First-principles data

formula & symmetry & system & theory & theoretical largest E$_{g}$ near the Fermi energy [eV] & theoretical gap between the highest occupied and lowest unoccupied levels [eV] & measured \\
\hline
Ga$_{2}$GeO$_{5}$ & Pnnm & Sn$_{Ga}$ defect (6-fold site), 1 in 8 & PBEsol+D3(BJ) & 2.155 & 0.000 & - \\
stannite HgCu$_{2}$GeS$_{4}$ & - & Pt$_{Cu}$ defect, 10% Pt & DFT-r2SCAN & 0.207 & 0.000 & undoped HgCu2GeS4 (high-temperature orthorhombic, Pmn21): band gap = 1.6 eV \\
Zn$_{5}$MgSeTe$_{5}$ & P3m1 & neutral V$_{Te}$ defect (site 5 of 5), 36-atom cell & DFT-PBEsol & 1.257 & 1.257 & - \\
Bi$_{2}$Te$_{3}$ & - & neutral V$_{Te}$ defect (site 3 of 3) in a sheet, 30-atom cell & DFT-r2SCAN & 0.844 & 0.844 & - \\
GaIn$_{3}$TeSe$_{3}$ & Cm & S$_{Te}$ defect (next to 3 In), 1 in 6 & SOGGA11 & 0.688 & 0.688 & - \\
Sb$_{2}$Se$_{2}$Te & R-3m & - & DFT-r2SCAN & 0.544 & 0.544 & - \\
Al$_{2}$InSc$_{3}$N$_{6}$ & Cm & neutral Al$_{Sc}$ defect (site 3 of 3), 36-atom cell & DFT-HSE06 & 2.637 & 2.637 & - \\
Cd$_{3}$Mg$_{3}$S$_{2}$Se$_{4}$ & Cm & - & r2SCAN+rVV10 & 2.144 & 2.144 & - \\
ZnAt$_{2}$ & I-42d & neutral At$_{Zn}$ defect, 30-atom cell & DFT-r2SCAN & 1.198 & 0.744 & - \\
Ga$_{3}$InN$_{4}$ & P-4m2 & - & DFT-PBEsol & 0.854 & 0.854 & Ga3InN4 (alloy, P63mc): band gap = 2.55 eV (film, 105 nm, 295 K, optical transmission) \\
Re$_{6}$Cl$_{17}$F & Cm & - & DSH & 2.193 & 2.193 & - \\
ScYLa$_{2}$O$_{6}$ & Pm & neutral V$_{La}$ defect (site 2 of 2), 30-atom cell & LAK & 3.217 & 1.069 & - \\